DFT results

## the aqueous cleavage of the Si-Si bond of Si(SiH3)(OH)2-SiH3 (a cluster model of silicon) by H2F3⁻, 3 further explicit waters, etchant at 1 mol/L, an alternative to the lowest path found, associative path
LC-ωPBE-D3(BJ)/SMD//B3LYP-D4 results
remark: this method missed its lab check
Gibbs free energy of activation ΔG‡ at 25 °C for the greatest climb from the reactants or any previously reached minimum: 81.0 kJ/mol

## gaseous CoCl(CO)3, name: tricarbonylchlorocobalt
binary-encounter-Bethe (BEB) theory on Hartree-Fock orbitals with an ωB97M-V threshold results
remark: not checked against measurements; Hartree-Fock's electronic state may differ from DFT's; a ground state's spin is unsure
maximum total electron ionization cross section σ_max: 12.8 Å²
electron energy at the peak of the ionisation cross section: 95 eV

## clean (110) surface of tungsten, Mo(CO)6 adsorbed on a full inhibitor layer of methanesulfonic acid (bound by MeSO3H → CH3SO3* + ½ H2; 6.1 per nm²), surface cell area 1.48 nm²
r2SCAN+rVV10 results
shortest distance from the molecule's O to an inhibitor's H: 2.61 Å
precursor Mo height above the top non-hydrogen atom of the undisturbed layer: 3.9 Å
Bader charge of the adsorbate: -0.06 e

## amorphous Ta2O5 surface with an OH density of 4.7 nm⁻², reaction [C4H9O3P]H* + MoCl5 → [C4H9O3P]MoCl4* + HCl at a full inhibitor layer of butylphosphonic acid (bound by BuPO3H2 + OH* → PC4H10O3* + H2O; 4.7 per nm²), less one molecule per cell,, 1.27 nm² surface unit cell, gas-phase pressure of 10 Pa
transition-state theory on HSE06-D3(BJ)//r2SCAN+rVV10 results
remark: not checked against measurements; a chelated product may be lower; from a constrained structure, not a true saddle; one patch of a glass that a learned potential made; the products lie above the transition state; the reference layer relaxed to a lower form; the separated products may be too high; the slab has a lower form; with estimated vibrations
log10 of the net turnover frequency in s⁻¹ at 250 °C, neglecting competing reactions: 4.1
log10 of the net turnover frequency in s⁻¹ at 400 °C, neglecting competing reactions: 4.0
log10 of the net turnover frequency in s⁻¹ at 550 °C, neglecting competing reactions: 3.7

## amorphous-phase InGaZnO4, O atom (bonded to 1 In, 1 Ga and 1 Zn at 1.84 to 2.16 Å), pristine structure from quench run 3
HSE06 on r2SCAN geometries results
remark: such values missed their lab check; a learned potential made the glass
¹⁷O quadrupolar coupling constant C_Q: 5.65 MHz

## TiSi2 [Cmcm], F trapped at a vacancy of Ti
r²SCAN results
remark: not checked against measurements
log10 of the vacancy-to-host-atom ratio at which half of the fluorine is trapped at 100 °C: -24.4
log10 of the vacancy-to-host-atom ratio at which half of the fluorine is trapped at 400 °C: -13.8
log10 of the vacancy-to-host-atom ratio at which half of the fluorine is trapped at 800 °C: -8.9

## neutral H atom interacting with a neutral Ru atom in vacuum, lowest electronic state found, relative to the separated-atom limit
scalar-relativistic CCSD(T) results
remark: not checked against measurements
E_int at R = 1.2 Å: -0.769 eV
E_int at R = 1.3 Å: -1.866 eV

## crystalline MgF2 [P42/mnm], etch reaction MgF2(s) + HNMe2(g) → MgF(NMe2)(g) + HF(g)
rev-vdW-DF2//r2SCAN+rVV10 results
remark: only r2SCAN+rVV10 has a lab check's verdict
overall reaction energy, normalized per atom removed: 5.22 eV

## β-Si3N4(0001) with 6.0 × 10^14 cm⁻² NH2 and 6.0 × 10^14 cm⁻² NH, etch step (*N)Si(OH)3 + HCOOH(g) → *NH + Si(OCHO)(OH)3(g) (HCOOH breaking the last Si-N back bond; once the site has reacted with 2 H2O), 1.50 nm² supercell
transition-state theory on r2SCAN+rVV10 results
remark: this method missed its lab check on barriers
log10 of the rate of passing over the activation barrier in s⁻¹ per available site, gas reactant at 1 Torr, 250 °C: -7.3
log10 of the rate of passing over the activation barrier in s⁻¹ per available site, gas reactant at 1 Torr, 600 °C: -4.3
log10 of the rate constant (s⁻¹) from the adsorbed state at 25 °C: -15.9
log10 of the rate constant (s⁻¹) from the adsorbed state at 250 °C: -3.9
log10 of the rate constant (s⁻¹) from the adsorbed state at 600 °C: 2.5

## the reaction CH3CH2NHCH3* → CH3CHNHCH3* + H* on Ir(111)
harmonic transition-state theory on RPBE//rev-vdW-DF2 results
log₁₀ of the forward rate constant kf (s⁻¹) at 200 °C: 5.4
log₁₀ of the forward rate constant kf (s⁻¹) at 300 °C: 6.7
log₁₀ of the forward rate constant kf (s⁻¹) at 400 °C: 7.7
log10 of the reverse rate constant in s⁻¹ at 300 °C, per site at unit coverages: 4.4
log10 of the reactive sticking coefficient at 300 °C: -8.5

## amorphous phase of In-Ga-Zn-O with 2:2:1 cation stoichiometry, Ga atom (bonded to 4 O at 1.83 to 1.88 Å), pristine structure from quench run 6
LAK on r2SCAN geometries results
remark: such values missed their lab check; a learned potential made the glass
C_Q(⁷¹Ga): -12.7 MHz

## C penetration into Al3Sc(111) (Al/Sc termination), 1.1 C nm⁻², initial state: lowest-energy site ≤ 2.15 Å deep, final state: lowest-energy site 2.15–4.3 Å deep
RPBE on rescaled rev-vdW-DF2 geometries results
remark: not checked against measurements
overall ΔE‡ (no ZPE correction): 1.91 eV

## gaseous Rh(EtCp)(cod), name: (1,5-cyclooctadiene)(ethylcyclopentadienyl)rhodium
ωB97X-D3(BJ) results
energy of zero-point vibrations: 8.899 eV

## Ge(100)-(2×1), with one OH and one H on each dimer, and every OH on the same side of the row, reaction O-H* + Ti(OiPr)4 → O-Ti(OiPr)3* + iPrOH (first ligand exchange), 1.28 nm² cell
r2SCAN+rVV10 results
remark: not checked against measurements
adsorption energy prior to reaction, negative for binding: -1.30 eV
overall reaction energy, from separated reactants to separated products: -0.84 eV
energy of the separated products relative to the separated reactants, at the best site found: -0.90 eV
reaction energy ΔE, separated reactants → adsorbed products (before desorption): -1.40 eV
desorption energy of the gas-phase product: 0.56 eV

## clean (0001) surface of ruthenium, reaction HfCp(OMe)3 → Hf(C5H5)(OMe)2* + OMe* (HfCp(OMe)3 = (cyclopentadienyl)trimethoxohafnium) at a full inhibitor layer of acetic acid (bound by AcOH → C2H3O2* + ½ H2; 7.6 per nm²), surface cell area 1.57 nm²
optB88-vdW//r2SCAN+rVV10 results
remark: not checked against measurements; from a constrained structure, not a true saddle; the inhibitors move aside, over an unknown barrier
apparent activation energy relative to the separated reactants: 3.71 eV
Ea from the adsorbed state: 4.40 eV
shift of the transition-state energy by the inhibitor, inhibited less uninhibited surface, each at its best site: 5.63 eV

## reaction Ti(SiH3)Cl3(g) + e⁻ → TiCl3⁺(g) + SiH3(g) + 2e⁻
B2GP-PLYP-D3(BJ)//ωB97X-D3(BJ) results
remark: not checked against measurements
thermodynamic threshold energy at 0 K: 10.61 eV

## NbReSi [Ima2], with b the longest axis and c the shortest
r²SCAN results
unit-cell parameter a: 6.947 Å
lattice parameter b: 11.572 Å
unit cell dimension c: 6.703 Å
observed: a = 6.925, b = 11.671, c = 6.693 Å (orthorhombic FeSiTi-type, 300 K, Ima2 setting, powder XRD, on the paper's own axes)

## ZB InAs, As-site P
r2SCAN+rVV10 results
phosphorus Bader net charge at a total defect charge of 0: -0.95 e

## amorphous phase of In-Ga-Zn-O with 1:3:6 cation stoichiometry, Ga atom (bonded to 4 O; to 5 O without the defect; 3.58 Å from the defect) at interstitial H (charge -1; as a hydroxyl; nearest metals Zn at 2.4 Å, Zn at 2.5 Å, Ga at 2.8 Å, Ga at 2.9 Å and Zn at 2.9 Å)
r²SCAN results
remark: not checked against measurements; a learned potential made the glass; it may ionize in a larger cell; metals trap two of the electrons, and in HSE06 such forms are almost never as stable as charge +1; without the cell's charged background, about 0.2 eV higher per unit of positive charge; with the core hole its sign may differ
initial-state gallium 1s core-electron binding energy minus its mean value in the film without defects: -0.13 eV
initial-state Ga 1s core-level binding energy shift relative to the same atom in the defect-free structure: -0.09 eV

## gaseous SiHMe2Cl, name: chlorodimethylsilane
CCSD(T)//ωB97X-D3(BJ) results
remark: the ion is at best metastable
EA_ad: -0.79 eV

## the gas-phase reaction AlH2(EtCp) → AlH2 + EtCp
a collision-limit estimate on PBE0-D3(BJ) with Lindemann falloff results
remark: not checked against measurements
upper bound on the rate constant as log10(k/s⁻¹), 300 °C, 100 Pa N2: -11.0

## uncharged 180° domain wall in an SnS-type monolayer of SnSe, at +4% strain along the armchair axis with the other axis held, started between two rows, two walls per 6 cells
r2SCAN+rVV10 results
remark: not checked against measurements; the wall may be at a saddle, and functionals differ widely
domain wall formation energy (< 0 when stripe domains are lower in energy): 73.65 meV/Å
max. polar off-centering between DWs divided by the monodomain value: 0.99

## amorphous SiO2 surface with an OH density of 4.1 nm⁻², reaction O-H* + Hf(NMe2)4 → O-Hf(NMe2)3* + HNMe2 (Hf(NMe2)4 = tetrakis(dimethylamido)hafnium) at a full inhibitor layer of trimethoxy(phenyl)silane (bound by SiPh(OMe)3 + H* → SiC8H11O2* + CH4O; 2.1 per nm²), less one molecule per cell,, 1.45 nm² surface unit cell, gas-phase pressure of 10 Pa
transition-state theory on optB88-vdW//r2SCAN+rVV10 results
remark: not checked against measurements; a higher saddle may lie on the way; an unconfirmed saddle; one patch of a glass that a learned potential made; the reference layer relaxed to a lower form; the slab has a lower form; with estimated vibrations
Arrhenius Ea of the reaction from the adsorbed state at 250 °C: 0.18 eV
log10(k/s⁻¹) from the adsorbed state at 250 °C: 9.1
log10 of the back-reaction rate constant in s⁻¹ at 250 °C: 0.2
base-10 logarithm of the reactive sticking coefficient, 250 °C: 0.0

## the aqueous cleavage of the Si-N bond of Si(NH2)3-NHSiH3 (a cluster model of silicon nitride) by HF2⁻, 3 further explicit waters, etchant at 1 mol/L, associative path
r2SCAN-D4/SMD//B3LYP-D4 results
remark: this method missed its lab check
free energy of the Si–N bond-breaking transition state TS4 relative to the isolated reactants at 25 °C: 6.7 kJ/mol
ΔG of the product complex vs. separated reactants (25 °C): -34.0 kJ/mol